DFT results

HSE06@PBE gives silicon dioxide (SiO2) (I-4) a calculated electronic band gap of 7.47 eV. In the lab, SiO2 (hexagonal, P3121) shows a band gap of 8.9 eV (direct). optB88-vdW gives a sheet of In3GaSe4 (Pm) (2 layers) a calculated electronic band gap of 0.82 eV. DFT-PBEsol predicts that ThCu2(10-11) (P6/mmm) (10.1 Å thick film) has a calculated electronic band gap of 0.00 eV. PBE0 gives cubic K3Bi (Fm-3m) a calculated electronic band gap of 1.33 eV. HSE06@PBE predicts that lutetium trifluoride (LuF3) (P-3m1) has a calculated electronic band gap of 9.91 eV. HSE06@PBE predicts that a nanosheet of ZrPtSe4 has a calculated electronic band gap of 0.69 eV. DFT-PBE gives the (11-20) surface of InGaAs2 (P3m1) (4.2 Å film) a calculated electronic band gap of 1.76 eV. Experimentally, Ga0.5In0.5As (alloy, F-43m) has a band gap of 0.72 eV (polycrystal, 300 K, direct, n = 5e16 to 2.5e18 cm-3, photoconductivity). DFT-HSE06 gives Sn2Ge2Hf3SiO16 (Pmm2) a calculated electronic band gap of 3.62 eV. HSE06@PBE predicts that zinc-blende aluminium nitride(110) (18.6 Å thick film) has a calculated electronic band gap of 4.09 eV. In the lab, bulk AlN (zinc blende, F-43m) shows a band gap of 5.34 eV (indirect). revPBE+D3(BJ) gives a sheet of In2SeS (P3m1) (1 layer) a calculated electronic band gap of 1.79 eV. PBE0@PBE predicts that MgZn3S2Se2(11-20) (P3m1) (10.0 Å thick film) has a calculated electronic band gap of 3.88 eV. DFT-PBE predicts that O3-NaRhO2 (R-3m) has a calculated electronic band gap of 1.27 eV. As measured, it has a band gap of 1.8 eV (298 K, UV-vis diffuse reflectance).